Rb2PdF6 (Fm-3m): calculated and measured properties

Volume. Calculations give 17.22 Å³/atom with PET-MAD-S 1.6 (machine-learned potential), 17.62 Å³/atom with SevenNet-l3i5+D3(BJ) (machine-learned potential), 18.41 Å³/atom with HSE06 hybrid DFT, 17.61 Å³/atom with SevenNet-0+D3(BJ) (machine-learned potential), 17.6 Å³/atom with rev-vdW-DF2, 15.14 Å³/atom with DFT-LDA, 16.53 Å³/atom with r2SCAN+rVV10, 17.29 Å³/atom with r2SCAN meta-GGA, 16.92 Å³/atom with r2SCAN+D3(BJ)-ATM, 18.67 Å³/atom with SevenNet-l3i5 (machine-learned potential) and 17.42 Å³/atom with DFT (PBEsol). In the lab it is 17.48 Å³/atom (diffraction).

Lattice constant a. Calculations give 8.719 Å with HSE06 hybrid DFT, 8.515 Å with r2SCAN meta-GGA and 8.559 Å with DFT (PBEsol). Experiment gives 8.57 Å (cubic, X-ray powder diffraction).